YNaAsBr in R3m, at 2 gigapascals | PBEsol0 | calculated minimum direct energy gap: 3.387 eV
Pt3GeSe4, 2D sheet | GGA-PBE | calculated minimum direct energy gap: 0.237 eV
Bi2MoWCl2 in P-6m2 | HSEsol | net magnetization: 0.3 μB/atom
PbGe2SeTe2 in P3m1 | GGA-PBEsol | D_calc: 7.067 g cm⁻³ | mean distance to the closest neighbouring atom: 2.891 Å | cell length a: 4.204 Å | c-axis length: 10.54 Å | average of the 3 shortest interatomic distances from the Pb site: 2.930 Å
CoMnV2Sb2 in R3m | MACE-MPA-0 (machine-learned potential) | C44: 61.31 GPa
NiV2O6, sheet, +1.5% biaxial strain in its plane | GGA-PBEsol | electron affinity χ: 5.3 eV
delta2-MoN, uniaxially strained by +0.75% along [1-100] | GGA-PBEsol | cell length a: 2.843 Å | c-axis length: 5.626 Å | D_calc: 9.320 g cm⁻³ | mean distance to the closest neighbouring atom: 2.158 Å | shortest Mo–neighbor distance in the first coordination shell: 2.158 Å | first-shell Mo bond distance (max.): 2.160 Å; vs measured: unstrained MoN (hexagonal): density = 9.18 g/cm³ (theoretical density)
KO3Cl phase II | LDA | E_form: -1.0 eV atom⁻¹; vs measured: KO3Cl (P21/m): formation enthalpy = -397.73 kJ/mol (298.15 K)
Sc3In2N5 in C2/m, +0.5% uniaxial strain along [001] | GGA-PBE (remark: doubtful: the differences between the cells may be largely numerical noise or rounding) | average electron effective mass: 0.52 m_e
Al3PAsSb in P3m1 | GGA-PBE | E_form: -0.4 eV atom⁻¹
A15 AuNb3, uniaxially strained by -1% along [111] | GGA-PBEsol | elastic strain energy: 0.748 meV atom⁻¹ | σ_uniaxial (tensile > 0): -1.372 GPa
InS, 2D sheet | HSE | calculated minimum direct energy gap: 3.024 eV
KSnO3 in P4mm | WC | N(E) within ~0.2 eV of EF: 0.970 states/eV per atom
MoNbTa2P4 in P3m1, biaxial ε∥ = +3%, (0001) plane | WC | atomic volume: 16 Å³ per atom
Ba4CaO5 in I4/mmm, -1.6% biaxial strain in the (100) plane | PET-OMat-S+D3(BJ) (machine-learned potential) | elastic strain energy: 4.184 meV atom⁻¹ | mean in-plane stress σ∥ (positive = tensile): -2.111 GPa
ZrCl4 in P2/c, at 1.5 gigapascals | HSE | calculated minimum direct energy gap: 4.617 eV
Ga3PAsSb in P3m1 | GGA-PBEsol | E_form: -0.2 eV atom⁻¹
ZrHf3Se8 in C2/m, +2% biaxial (100) strain at constant perpendicular cell length | r²SCAN+D3(BJ) | harmonic mean of the directional hole effective masses: 0.589 m_e | elastic strain energy: 8.800 meV atom⁻¹ | mean in-plane stress σ∥ (positive = tensile): 2.761 GPa
Ba3ZrTi2O9 in Cmmm, -1.6% uniaxial strain along [100] | GGA-PBE | atomic volume: 14 Å³ per atom
Al3B3N5P in Cm | HSE06@PBE | calculated E_gap: 1.8 eV
Sc2MgSiO6 in P-6m2 | MACE-MPA-0+D3(BJ) (machine-learned potential) | E_form: -3.1 eV atom⁻¹
SnGeSeTe in Pmc21 | rev-vdW-DF2 (remark: doubtful: the gap is so narrow that the bands may be inverted) | average electron effective mass: 0.19 m_e
Si3Sn in P-4m2, biaxial ε∥ = -1.6%, (001) plane | GGA-PBE (remark: without LO-TO splitting) | maximum zone-center phonon frequency (no LO-TO splitting): 457 cm-1
MoC in P63/mmc | RPBE | calculated E_gap: 0.0 eV; vs measured: MoC (phase not stated): band gap = 0 eV (a metal, no gap)
TaAlO4 in P2/c | HSE | calculated E_gap: 5.2 eV
AlIn2Cu3O6 in P-3m1 | GGA-PBEsol | E_form: -1.4 eV atom⁻¹
GaCuAsBr in I212121, uniaxially strained by -1.5% along [100] | PET-OMAD-S+D3(BJ) (machine-learned potential) | elastic strain energy: 0.568 meV atom⁻¹ | σ_uniaxial (tensile > 0): -0.544 GPa
VNbTaN3 in P3m1, biaxial ε∥ = +1.2%, (0001) plane | GGA-PBE | perpendicular strain ε⊥ along the (0001) normal: -0.383 %
CoCl2, 2D sheet, uniaxial strain of +0.75% parallel to the shortest primitive vector | r²SCAN | largest local magnetic moment (spin contribution): 2.630 μB | elastic strain energy: 0.158 meV atom⁻¹ | σ2D (uniaxial, tensile positive): 0.281 N/m
rocksalt AgCl in Fm-3m, biaxial ε∥ = +2.4%, (111) plane | GW (G0W0@PBE) | calculated minimum direct energy gap: 4.668 eV; vs measured: unstrained AgCl (Fm-3m): smallest direct gap = 5.15 eV
L1₂-ordered AgPt3 | GGA-PBEsol | atomic volume: 15 Å³ per atom; vs measured: volume = 14.83 Å³/atom (diffraction)
IrCoGeSi in P21, -1% uniaxial strain along [001] | r²SCAN (remark: doubtful: the average over energy may be far from the value at the Fermi level itself, and can even change the other way) | N(E) within ~0.2 eV of EF: 0.311 states/eV per atom